First-principles data

ZrSiO4 [Cmmm] by PBE → modulus of rigidity (Hill average) 121.0 GPa, VRH Young's modulus 309.0 GPa, VRH Poisson's ratio 0.277, polycrystalline longitudinal elastic wave velocity vl 9.030 km s⁻¹, aggregate shear-wave velocity VS 5.015 km s⁻¹ [experiment: ZrSiO4 (I41/amd): shear modulus 109.3 GPa (single crystal, 295 K, Voigt-Reuss-Hill average of measured adiabatic elastic constants); ZrSiO4 (metamict zircon): transverse speed of sound 4.086 km/s (298 K, metamict, Hill average of single-crystal constants, ultrasonic pulse); ZrSiO4 (phase not stated): Young's modulus 195 GPa (298 K), Poisson's ratio 0.25 (298 K); ZrSiO4 (zircon, metamict): longitudinal speed of sound 8.308 km/s (single crystal, 298 K, metamict (radiation-damaged), Hill average from single-crystal elastic constants, ultrasonic pulse)]
cubic NbP [Fm-3m] by PBE → modulus of rigidity (Hill average) 84.41 GPa, VRH Young's modulus 217.2 GPa, single-crystal elastic constant C11 406.7 GPa, single-crystal elastic constant C12 50.96 GPa, single-crystal elastic constant C44 48.59 GPa
cubic Nb4C3N [Pm-3m] by PET-OMAD-S (machine-learned potential) → modulus of rigidity (Hill average) 139.8 GPa, VRH Young's modulus 357.9 GPa, single-crystal elastic constant C11 569.4 GPa, single-crystal elastic constant C12 122.7 GPa, single-crystal elastic constant C44 101.2 GPa, VRH Poisson's ratio 0.280
tetragonal GaAlSb2 [P-4m2] by r2SCAN+rVV10 → modulus of rigidity (Hill average) 33.38 GPa, VRH Young's modulus 83.69 GPa, single-crystal elastic constant C11 107.1 GPa, single-crystal elastic constant C12 21.75 GPa, single-crystal elastic constant C13 41.08 GPa
tetragonal Ag3Cl2Br [I4/mmm] by PET-OMAD-S (machine-learned potential) → modulus of rigidity (Hill average) 8.48 GPa, VRH Young's modulus 24.18 GPa, single-crystal elastic constant C11 64.17 GPa, single-crystal elastic constant C12 53.09 GPa, single-crystal elastic constant C13 42.93 GPa, single-crystal elastic constant C33 79.76 GPa
tetragonal KLaHf2O6 [P4/mmm] by PBEsol+D3(BJ)-ATM → modulus of rigidity (Hill average) 96.57 GPa, VRH Young's modulus 245.9 GPa, single-crystal elastic constant C11 348.7 GPa, single-crystal elastic constant C12 69.93 GPa, single-crystal elastic constant C13 102.5 GPa
rhombohedral Hg2AsI [R-3m] by PET-MAD-S 1.6 (machine-learned potential) → modulus of rigidity (Hill average) 5.64 GPa, VRH Young's modulus 16.22 GPa, single-crystal elastic constant C11 52.40 GPa, single-crystal elastic constant C12 39.54 GPa, single-crystal elastic constant C13 33.37 GPa, single-crystal elastic constant C33 67.93 GPa
Rb2Cs2PI [R-3m] by LDA (remark: doubtful) → modulus of rigidity (Hill average) 3.61 GPa, VRH Young's modulus 9.70 GPa, single-crystal elastic constant C11 17.63 GPa, single-crystal elastic constant C12 10.73 GPa, single-crystal elastic constant C13 7.79 GPa, single-crystal elastic constant C33 10.78 GPa
InCo [Pm-3m] by PET-OMat-S (machine-learned potential) → modulus of rigidity (Hill average) 45.34 GPa, VRH Young's modulus 120.9 GPa, single-crystal elastic constant C11 151.0 GPa, single-crystal elastic constant C12 106.4 GPa, single-crystal elastic constant C44 72.58 GPa, VRH Poisson's ratio 0.334
rhombohedral TaVWC2 [R3m] by PET-OMAD-S (machine-learned potential) → modulus of rigidity (Hill average) 125.3 GPa, VRH Young's modulus 325.6 GPa, single-crystal elastic constant C11 456.7 GPa, single-crystal elastic constant C12 151.0 GPa, single-crystal elastic constant C13 195.3 GPa, single-crystal elastic constant C33 439.6 GPa
trigonal In6N5P [P3m1] by GFN1-xTB (tight binding) → modulus of rigidity (Hill average) 23.94 GPa, VRH Young's modulus 64.55 GPa, single-crystal elastic constant C11 104.0 GPa, single-crystal elastic constant C12 51.61 GPa, single-crystal elastic constant C13 50.71 GPa, single-crystal elastic constant C33 124.6 GPa
2H-CuGaO2 [P63/mmc] by PBEsol → modulus of rigidity (Hill average) 62.45 GPa, VRH Young's modulus 166.6 GPa, single-crystal elastic constant C11 243.6 GPa, single-crystal elastic constant C12 87.05 GPa, single-crystal elastic constant C13 108.2 GPa
orthorhombic In2AlSb3 [Imm2] by PBEsol → modulus of rigidity (Hill average) 23.34 GPa, VRH Young's modulus 59.92 GPa, VRH Poisson's ratio 0.283, empirical-model Hv 3.525 GPa, polycrystalline longitudinal elastic wave velocity vl 3.826 km s⁻¹
tetragonal WCoGe2Si2 [P4/mmm] by MACE-MPA-0 (machine-learned potential) → modulus of rigidity (Hill average) 90.39 GPa, VRH Young's modulus 231.1 GPa, single-crystal elastic constant C11 274.8 GPa, single-crystal elastic constant C12 153.3 GPa, single-crystal elastic constant C13 101.1 GPa, single-crystal elastic constant C33 305.3 GPa
monoclinic HfZr2TiN4 [C2] by SevenNet-l3i5 (machine-learned potential) → modulus of rigidity (Hill average) 126.1 GPa, VRH Young's modulus 325.7 GPa, highest zone-center phonon frequency of the computed cell 694.4 cm^-1, total energy with respect to the Pmm2 configuration with 62% unlike-atom pairs -4.243 meV per atom, VRH Poisson's ratio 0.291, polycrystalline longitudinal elastic wave velocity vl 7.165 km s⁻¹
c-Si by PBEsol → modulus of rigidity (Hill average) 61.59 GPa, VRH Young's modulus 151.6 GPa, single-crystal elastic constant C11 156.4 GPa, single-crystal elastic constant C12 62.40 GPa, single-crystal elastic constant C44 73.79 GPa [experiment: shear modulus 64.1 GPa, Young's modulus 165 GPa (bulk), C11 165.77 GPa (diamond structure, 298 K), C12 63.94 GPa (cubic, single crystal, 298 K), C44 79.56 GPa (cubic, single crystal)]